Benchmark for K2AlF5 (P4/mmm)

Volume. Calculations give 16.83 Å³/atom with GGA-PBE, 15.98 Å³/atom with r2SCANh, 16.28 Å³/atom with optB88-vdW, 16.31 Å³/atom with WC, 15.86 Å³/atom with r2SCAN0, 16.53 Å³/atom with SG4, 17.78 Å³/atom with RPBE, 16.13 Å³/atom with GGA-PBEsol, 14.58 Å³/atom with LDA, 16.02 Å³/atom with AFQMC on the volume (with the RPA's size correction and r2SCAN+rVV10's curve), 16.59 Å³/atom with PBE+D3(BJ), 16.03 Å³/atom with PET-MAD-S 1.6 (machine-learned potential), 16.62 Å³/atom with HSE and 16.06 Å³/atom with r²SCAN. Experiment gives 16.45 Å³/atom (diffraction).

Lattice constant c. Calculations give 3.707 Å with HSE, 3.69 Å with r²SCAN and 3.714 Å with GGA-PBEsol. Experiment gives 3.7 Å (K2AlF5-1, Cs2MnF5 type, approximate, rounded value) and 3.699 Å (diffraction).

Lattice constant a. Calculations give 5.898 Å with GGA-PBEsol, 5.987 Å with HSE and 5.901 Å with r²SCAN. Experiment gives 5.97 Å (Cs2MnF5 structure type, tetragonal, powder).